Calculated properties

With rSCAN, we obtain for the cadmium scandium oxide CdSc$_2$O$_4$ (P$\bar{4}$2m) a harmonic average of the effective mass of holes over crystal directions of 1.929 mₑ. Calculations on Ba2SrWO6 (C2/m) (+0.75% biaxial strain in the (010) plane) with HSE06 yield a unit-cell edge length a of 10.51 Å, a lattice parameter b of 5.997 Å, a unit-cell parameter c of 6.176 Å, a mass per unit volume of 6.681 g/cm^3, an average nearest-neighbour interatomic distance of 2.134 Å and a shortest O nearest-neighbour distance of 1.928 Å. Calculations on hexagonal Laves phase Mn$_2$Co$_3$Ge with HSE06 yield an electronic DOS in a window of about ±0.4 eV centered on the Fermi energy of 0.316 states/eV per atom, a spin polarisation in the vicinity of the Fermi level of -14.55 % and a largest local spin magnetic moment μ$_{spin}$ of 4.185 Bohr magnetons. Calculations on the yttrium scandium gallium nitride Y$_6$ScGaN$_8$ (P2/m) with PET-OMAD-S (machine-learned potential) yield a lowest q = 0 optical phonon frequency ν$_{opt}$ (minus sign if imaginary) of -61.37 cm⁻¹. With SCAN+rVV10, we obtain for Ga$_3$AlN$_2$P$_2$ (Pm) a harmonic average of the effective mass of holes over crystal directions of 0.416 mₑ and a median energy of optical transitions of 5.579 eV. With r2SCAN+D3(BJ), we obtain for Ge$_2$S$_3$Se (Cm) a computed bandgap of 1.91 eV. Calculations on MnFe3B4 (Pmm2) with PBEsol yield a mean atomic volume of 7.8 Å^3/atom. With OFR2, we obtain for Cr$_4$Al intermetallic (I4/m) an electronic DOS in a window of about ±0.2 eV centered on the Fermi energy of 0.629 states/eV per atom. With GAM, we obtain for Cu$_2$HgGeSe$_2$Te$_2$ (Amm2) a mean atomic volume of 28.7 Å^3/atom. With MS1, we obtain for PdCu (Pmmn) (remark: doubtful: the average over energy may be far from the value at the Fermi level itself, and can even change the other way) an electronic DOS in a window of about ±0.2 eV centered on the Fermi energy of 0.654 states/eV per atom. With PET-OMat-S (machine-learned potential), we obtain for the calcium iron silver silicide CaFeAgSi$_2$ (I$\bar{4}$m2) (remark: not the ground state) a mean atomic volume of 17.5 Å^3/atom. With PBEsol, we obtain for Ti$_6$MoCu intermetallic (Pmmm) an electronic DOS in a window of about ±0.2 eV centered on the Fermi energy of 1.260 states/eV per atom, a Hill-averaged shear modulus G$_H$ of 50.36 GPa, an isotropic Young's modulus in the Voigt–Reuss–Hill (VRH) scheme of 134.0 GPa, an isotropic Poisson ratio (VRH) of 0.330, a polycrystalline longitudinal sound velocity of 5.782 km/s and a S-wave velocity of the polycrystalline material of 2.910 km/s. Calculations on Sn2H2Cl4 (P21/c) with LDA (remark: doubtful: it relaxed to a cell whose proportions differ from the given one's by over 8%) yield a conduction-band effective mass of 1.55 mₑ. With r²SCAN, we obtain for PbTiGeO$_5$ (C2/c) a computed E$_g$ (direct) of 2.244 eV. Calculations on the hafnium titanium iron phosphide HfTiFe$_3$P$_2$ (R3m) with r²SCAN (remark: doubtful) yield a conduction-band effective mass of 1.75 mₑ. Calculations on TiMn2Al (P4/mmm) with WC yield a computed bandgap of 0.00 eV. Calculations on the indium copper oxide InCuO (R$\bar{3}$m) with r²SCAN yield a unit-cell edge length a of 6.009 Å, a unit-cell parameter c of 19.25 Å, a mass per unit volume of 6.434 g/cm^3 and an average nearest-neighbour interatomic distance of 1.995 Å. Calculations on Sc8Fe3RuPd4 (I4/mmm) (at 12 GPa) with PBEsol yield a mean atomic volume of 14.8 Å^3/atom. With PBEsol, we obtain for RuPt$_2$AgRh$_4$ intermetallic (R$\bar{3}$m) a net magnetization of 0.37 μB/atom. With r2SCAN+rVV10, we obtain for PbSiC2 (Pmm2) (at 2 GPa) a mean atomic volume of 15.1 Å^3/atom. Calculations on Ru2DyBP (Cmcm, no. 63) with HSE06 yield a mean atomic volume of 14.7 Å^3/atom. With PET-MAD-S 1.6 (machine-learned potential), we obtain for In$_2$Al$_4$As$_5$Bi (P3m1) a mean atomic volume of 26.2 Å^3/atom. With r2SCAN-L, we obtain for the zirconium ruthenium cobalt germanide ZrRuCoGe (F$\bar{4}$3m) a formation enthalpy of -0.44 eV per atom. Calculations on beta-BeO ((001) biaxial strain, ε = +1%) with GW (G0W0 from PBEsol) yield a computed bandgap of 9.78 eV. Experiment gives unstrained BeO (P63mc) a band gap of 10.4 eV. With PBEsol, we obtain for La$_2$Au$_6$Tl intermetallic (P$\bar{3}$m1) (remark: without LO-TO splitting) an ω$_{max}$(Γ) of 146 cm⁻¹. With r²SCAN, we obtain for the magnesium vanadium nitride MgVN$_2$ (R$\bar{3}$m) ((11$\bar{2}$0)-layered antiferromagnetic order) a net magnetization of 0.00 μB/atom. Calculations on the praseodymium ruthenium silicide PrRuSi (P4/nmm) with PBEsol yield a mean atomic volume of 19.4 Å^3/atom. Experimentally, it has a volume of 20.15 Å³/atom (diffraction). Calculations on C$_4$H$_{10}$N$_4$O$_2$ (P2$_1$/c) (+5.4% shear, axes [010] and [001]) with rVV10 (remark: doubtful) yield a harmonic average of the effective mass of holes over crystal directions of 4.680 mₑ. With rVV10, we obtain for the lanthanum boride LaB$_6$ (Pm$\bar{3}$m) an electronic DOS in a window of about ±0.4 eV centered on the Fermi energy of 0.147 states/eV per atom. Calculations on HfZrVS6 (R3) with r2SCAN+D3(BJ) yield a net magnetization of 0.11 μB/atom. With r2SCAN+D3(BJ), we obtain for W$_2$S$_3$Se (R3m) (ordered R3m structure with 20% unlike-atom pairs) a mean atomic volume of 18.6 Å^3/atom. With r²SCAN, we obtain for the tantalum arsenide TaAs$_2$ (C2/m) ((001) biaxial strain, ε = +1%) a mean atomic volume of 18.3 Å^3/atom.